{"compound": "Al3NiRh2Zr2Hf", "space_group": "Cm", "method": "DFT (r2SCAN)", "lattice constant a [Å]": 7.064, "lattice constant b [Å]": 12.17, "lattice constant c [Å]": 3.474}
{"compound": "AuPdCs2O4", "space_group": "Amm2", "system": "(010)-oriented surface, 10.4 Å slab", "method": "hybrid DFT (HSE06)", "density of states within about 0.2 eV of the Fermi level [states/eV per atom]": 0.298}
{"compound": "SnInAg6", "space_group": "P-6m2", "system": "tin-site gallium, on 1 of 6 sublattice sites", "method": "DFT-PBEsol", "substitution energy [eV]": 0.06}
{"compound": "Ga4BAs3Sb2", "space_group": "Cm", "system": "antimony-site bismuth (next to 2 B and 2 Ga), on 1 of 10 sublattice sites", "method": "hybrid DFT (HSE06)", "calculated widest gap near the Fermi level [eV]": 0.919, "calculated gap between filled and empty levels [eV]": 0.919}
{"compound": "AlPrH6", "space_group": "R-3m", "method": "DFT (r2SCAN)", "magnetic moment [μB/atom]": 0.25}
{"compound": "YPb3", "space_group": "Pm-3m", "method": "SCAN", "volume [Å³/atom]": 28.3, "measured": "volume = 27.89 Å³/atom (diffraction)"}
{"compound": "CrTa3", "space_group": "Fm-3m", "method": "WC", "density of states within about 0.4 eV of the Fermi level [states/eV per atom]": 1.230}
{"compound": "AuPdTi6", "space_group": "Pm-3", "system": "neutral titanium monovacancy, 32 atoms per supercell", "method": "DFT-PBEsol", "density of states within about 0.4 eV of the Fermi level [states/eV per atom]": 1.252}
{"compound": "ZrIn2I6", "space_group": "R-3", "method": "hybrid DFT (HSE06)", "remark": "doubtful: the run may have ended in a false, metastable or unconverged electronic or spin state", "calculated band gap [eV]": 1.95}
{"compound": "CoCrV4", "space_group": "P4/mmm", "system": "(110)-oriented surface, 8.2 Å slab", "method": "r²SCAN+rVV10", "calculated band gap [eV]": 0.00}
{"compound": "Mg9Ca2Ba", "space_group": "C2/m", "method": "DFT-PBEsol", "density of states within about 0.4 eV of the Fermi level [states/eV per atom]": 0.645}
{"compound": "AlPt2Mg", "space_group": "P4/mmm", "system": "(110)-oriented surface, 6.1 Å slab", "method": "HSE12s+SOC", "work function [eV]": 4.41}
{"compound": "LuOBr", "space_group": "R-3m", "system": "two-dimensional (2D) nanosheet, layer number N = 1", "method": "r²SCAN+D3(BJ)", "ionization potential [eV]": 7.44}
{"compound": "YBaB12", "space_group": "Fm-3m", "method": "DFT (LDA)", "density of states within about 0.4 eV of the Fermi level [states/eV per atom]": 0.073}
{"compound": "tetragonal SrHfO3", "space_group": "I4/mcm", "method": "DD-r²SCANH", "calculated widest gap near the Fermi level [eV]": 6.548, "calculated gap between filled and empty levels [eV]": 6.548, "measured": "SrHfO3 (cubic perovskite, Pm-3m): band gap = 6.1 eV"}
{"compound": "YGe", "space_group": "I4_1/amd", "system": "(001)-oriented surface, 5.3 Å slab", "method": "hybrid DFT (HSE06)", "remark": "doubtful", "work function [eV]": 2.67}
{"compound": "ScHf3Te8", "space_group": "C2/m", "system": "sheet, 1 layer", "method": "HSE06+D3(BJ)", "calculated band gap [eV]": 0.00}
{"compound": "IrPdV14", "space_group": "Pm-3m", "method": "optB88-vdW", "remark": "doubtful: it includes the strain energy of another functional's geometry", "formation energy [eV/atom]": -0.17}
{"compound": "Ag2In2GeSe6", "space_group": "Cc", "system": "neutral Ge vacancy, 44-atom cell, from the pure elements", "method": "DFT (r2SCAN)", "formation energy [eV]": 2.62}
{"compound": "Na4K3CsSe2Te2", "space_group": "I4mm", "method": "PBEsol+D3(BJ)", "remark": "doubtful: it includes the strain energy of another functional's geometry", "formation energy [eV/atom]": -1.16}
{"compound": "Ti4CoGe3", "space_group": "I4/mcm", "method": "DFT (r2SCAN)", "formation energy [eV/atom]": -0.59}
{"compound": "GaY3O", "space_group": "Cmcm", "method": "DFT (LDA)", "density of states within about 0.4 eV of the Fermi level [states/eV per atom]": 0.763}
{"compound": "Bi2In4Ba", "space_group": "P4_2/mnm", "system": "(100)-oriented surface, 9.1 Å slab", "method": "DFT-PBEsol", "work function [eV]": 3.88}
{"compound": "ilmenite-type SnZnO3", "system": "zinc-site sodium, on 1 of 8 sublattice sites", "method": "r²SCAN+D3(BJ)-ATM", "net spin moment of the cell [μB]": 0.994, "largest spin moment on one atom [μB]": 0.051}